First-principles data

When NaLiP₂F₁₂ [R3̄m] is calculated with PBE, the volume is 13.9 Å3/atom. We ran PET-MAD-S 1.6 (machine-learned potential) on AlB₃N₂P₂ [Amm2] and found that its minimum optical phonon frequency ω_min at the Γ point (imaginary modes negative) is 216.6 cm⁻¹. When ordered Hf₀.₇₅Zr₀.₂₅C [R3̄m] (-1.5% uniaxial strain along [0001]) is calculated with PBE, the volume is 12.6 Å3/atom. We ran r²SCAN on CrB-type HfAl [Cmcm] (remark: without LO-TO splitting) and found that its highest-frequency Γ mode without LO–TO splitting is 407 cm⁻¹. We ran LDA on CrZrN₂ [P4/mmm] and found that its calculated band gap is 0.00 eV. We ran PBEsol on TlCl [Cmcm] (+1% biaxial strain in the (100) plane) and found that its volume is 29.3 Å3/atom. Measurements on unstrained TlCl (Pm-3m) find a volume of 29.68 Å³/atom (diffraction). We ran GW (G₀W₀@LDA) on MoSTe [P3̄m1] and found that its calculated minimum direct energy gap is 1.679 eV. When PtSSe [P63mc] is calculated with LDA (remark: doubtful: it includes the strain energy of another functional's geometry), the E_form is 0.00 eV atom⁻¹. We ran PBEsol on SrFe2O3 [Cmmm] and found that its DOS within ~0.2 eV of EF is 0.756 states/eV per atom and its spin polarization ratio near the Fermi energy is -64.80 %. We ran rev-vdW-DF2 on 2H-ZnS (+1.5% uniaxial strain along [0001]) (remark: without LO-TO splitting) and found that its highest-frequency Γ mode without LO–TO splitting is 321 cm⁻¹. Experiment gives unstrained ZnS (F-43m) a highest zone-centre phonon of 277 cm⁻¹ (Raman scattering at room temperature). When MgCdZnO₃ [P3m1] (-3% biaxial strain in the (0001) plane, other dimensions held) is calculated with PBEsol, the harmonic mean of the directional hole effective masses is 1.005 m_0 and the direction-averaged in-plane stress σip (positive for tension) is -12.70 GPa. When Ga₃As₂Sb [I4̄m2] is calculated with LDA, the volume is 24.0 Å3/atom. When ordered Mg₀.₅Zn₀.₅O [P3m1] is calculated with PBE, the energy relative to the C2/m phase is -38.93 meV per atom. When ordered AlP₀.₂₅As₀.₇₅ [Cm] is calculated with HSE06+D3(BJ), the calculated minimum direct energy gap is 2.463 eV. We ran TPSS on Cs3SbAsBr9 [P3m1] and found that its CBM effective mass is 0.51 m_0. When V₃GeTe₅Se [Fmm2] is calculated with PET-MAD-S 1.6 (machine-learned potential), the E_form is -0.22 eV atom⁻¹. When CuGaW2O8 [P2] (-3% biaxial strain in the (001) plane) is calculated with PBE, the volume is 10.7 Å3/atom. We ran PBEsol on Ba2SnTiO6 [I4/mmm] (on the lattice of Pb2SnTiO6) and found that its minimum optical phonon frequency ω_min at the Γ point (imaginary modes negative) is 114.4 cm⁻¹, its mean electronic dielectric constant ε∞ is 5.264, its static refractive index n(0) averaged over directions is 2.294 and its optical birefringence (extraordinary minus ordinary) is -0.002. We ran r²SCAN on D022 TaAl₃ [I4/mmm] (+1% uniaxial strain along [110]) and found that its DOS within ~0.2 eV of EF is 0.135 states/eV per atom, its E_strain is 1.521 meV per atom and its stress along the uniaxial loading direction (positive for tension) is 3.061 GPa. When Sr₂ZrHfO₆ [Fm3̄m] is calculated with MACE-MPA-0 (machine-learned potential), the volume is 14.5 Å3/atom. We ran r²SCAN on HfNbO₄ [R3̄m] (+3.6% uniaxial strain along [0001], other dimensions held) (remark: doubtful) and found that its E_strain is 12.97 meV per atom. When KOs2S6 [Fd-3m] (at 2 GPa) is calculated with PBEsol, the volume is 22.3 Å3/atom. We ran r²SCAN on Ba₃BPO₃ [P6₃/mmc] (+1% biaxial strain in the (0001) plane) and found that its minimum optical phonon frequency ω_min at the Γ point (imaginary modes negative) is 45.48 cm⁻¹, its mean electronic dielectric constant ε∞ is 4.690 and its static refractive index n(0) averaged over directions is 2.166. When VMoN₂ [P4/mmm] (on the lattice of TiMoN2) is calculated with PBE, the DOS within ~0.2 eV of EF is 0.830 states/eV per atom, the average band velocity magnitude at EF is 3.653 10⁵ m/s, the spin polarization ratio near the Fermi energy is 17.17 % and the maximum site-projected spin moment is 0.778 Bohr magnetons. We ran PBEsol on RhCo [P6̄m2] (-1.2% biaxial strain in the (10-10) plane) and found that its minimum optical phonon frequency ω_min at the Γ point (imaginary modes negative) is 166.1 cm⁻¹. We ran r²SCAN on WN₂ [P6̄m2] and found that its calculated minimum direct energy gap is 1.542 eV. When ordered AlAs₀.₅Sb₀.₅ [P3m1] (+4.5% uniaxial strain along [1-100]) is calculated with PBE, the average lateral strain is -0.995 %. When ZnSiN2 [R3m] is calculated with LDA (remark: doubtful), the mean electronic dielectric constant ε∞ is 5.745. When ordered Ta₀.₅Nb₀.₅S₂ [P3̄m1] (+1.2% uniaxial strain along [1-100]) is calculated with PBE+D3(BJ), the average lateral strain is -0.210 %. When Ga₆PN₅ [P31m] is calculated with PBEsol, the minimum optical phonon frequency ω_min at the Γ point (imaginary modes negative) is 120.1 cm⁻¹, the mean electronic dielectric constant ε∞ is 7.073 and the static refractive index n(0) averaged over directions is 2.659. We ran PBE on Zr₂W₃Ti₃Si₈ [Pmm2] (+1.5% uniaxial strain along [001]) and found that its volume is 15.9 Å3/atom. We ran PBEsol on Y₃GaO₆ [Cmc2₁] (+0.5% uniaxial strain along [001]) and found that its volume is 13.1 Å3/atom.